DFT results

- TaRh [Pmma]: GGA-PBEsol bulk modulus K 261 GPa
- BaSr2Zn3O6 [C2]: MACE-MPA-0 (machine-learned potential) bulk modulus K 82 GPa
- strontium trisulfide [P-42_1m]: MACE-MPA-0 (machine-learned potential) bulk modulus K 31 GPa
- ordered VRhAs0.75P0.25 [Pm]: PET-OMat-S (machine-learned potential) bulk modulus K 169 GPa
- LaRhAl4Si2 [P4/mmm]: HSE06 bulk modulus K 108 GPa
- HgZn2Te3 [Imm2]: SG4 bulk modulus K 47 GPa
- Sc6Sn2S [P-3m1]: SevenNet-0 (machine-learned potential) bulk modulus K 77 GPa
- CrMn2Pd [Fm-3m]: r²SCAN (remark: doubtful: the cell is unstable against strain in DFT) bulk modulus K 112 GPa
- PtCuO2 [P2/m]: vdW-DF2 bulk modulus K 123 GPa
- Sr2RuPbO6 [P4/mmm]: SevenNet-l3i5 (machine-learned potential) bulk modulus K 122 GPa
- Sc2ZrTaN4 [P2/m]: PET-OMat-S (machine-learned potential) bulk modulus K 233 GPa
- delafossite GaAgO2 [R-3m]: SevenNet-l3i5 (machine-learned potential) bulk modulus K 136 GPa [expt.: bulk modulus = 169 GPa (3-layer polytype, powder, synchrotron XRD to 9.7 GPa)]